{"compound": "Ba2CuO3", "space_group": "Immm", "system": "(010) surface, 8.2 Å film", "method": "PBEsol", "VBM depth below vacuum [eV]": 3.15}
{"compound": "AlBN2", "system": "film with its surfaces parallel to the (11-20) planes, thickness t ≈ 7 Å (ordered-cell indices)", "method": "r²SCAN", "VBM depth below vacuum [eV]": 5.12}
{"compound": "MnBi2S2Te2", "space_group": "R3m, No. 160", "system": "2D sheet, 1 monolayer", "method": "LDA", "remark": "doubtful", "VBM depth below vacuum [eV]": 4.66}
{"compound": "In3AsSb2(010)", "space_group": "Imm2, No. 44", "system": "20.3 Å thin film", "method": "revTPSS", "VBM depth below vacuum [eV]": 4.59}
{"compound": "Ti3SSe5", "system": "sheet", "method": "PBEsol", "VBM depth below vacuum [eV]": 6.24}
{"compound": "PbSnO2", "space_group": "P4/nmm, No. 129", "system": "2D sheet, 4L", "method": "optB86b-vdW", "VBM depth below vacuum [eV]": 4.92}
{"compound": "ordered Ge0.5Si0.5O2(010)", "space_group": "P2_1/c, No. 14", "system": "8.7 Å thin film", "method": "PBE+D3", "VBM depth below vacuum [eV]": 8.39}
{"compound": "SnGeSTe(11-20)", "space_group": "R3m, No. 160", "system": "6.2 Å thin film", "method": "PBEsol", "VBM depth below vacuum [eV]": 4.52}
{"compound": "wurtzite GaP(10-10)", "system": "13.3 Å thin film", "measured": "GaP (F-43m): ionisation energy 6.01 eV", "method": "HSE06@PBE", "VBM depth below vacuum [eV]": 5.63}
{"compound": "Ga3Al2P2As3(100)", "space_group": "Imm2, No. 44", "system": "4.0 Å thin film", "method": "HSE06@PBE", "VBM depth below vacuum [eV]": 5.98}
{"compound": "ZrO2(100)", "space_group": "Pca2_1, No. 29", "system": "10.6 Å thin film", "method": "PBE", "VBM depth below vacuum [eV]": 7.08}
{"compound": "In2GaAlN4(11-20)", "space_group": "R3m, No. 160", "system": "6.7 Å thin film", "method": "SCAN", "VBM depth below vacuum [eV]": 5.56}
{"compound": "Sb4AsPS4(010)", "space_group": "Cm, No. 8", "system": "3.9 Å thin film", "method": "PBEsol", "VBM depth below vacuum [eV]": 5.34}
{"compound": "GeSi2N4", "space_group": "P21/m", "system": "(010) surface, 6.0 Å film", "method": "HSE06@PBE", "VBM depth below vacuum [eV]": 7.05}
{"compound": "ZnSiN2(11-20)", "space_group": "P3m1, No. 156", "system": "6.1 Å thin film", "method": "LDA", "VBM depth below vacuum [eV]": 5.57}
{"compound": "beta-Sn3N4", "space_group": "P63/m", "system": "(0001) surface, 8.6 Å film", "measured": "Sn3N4 (Fd-3m): ionisation energy 5.9 eV (film)", "method": "rev-vdW-DF2", "VBM depth below vacuum [eV]": 5.89}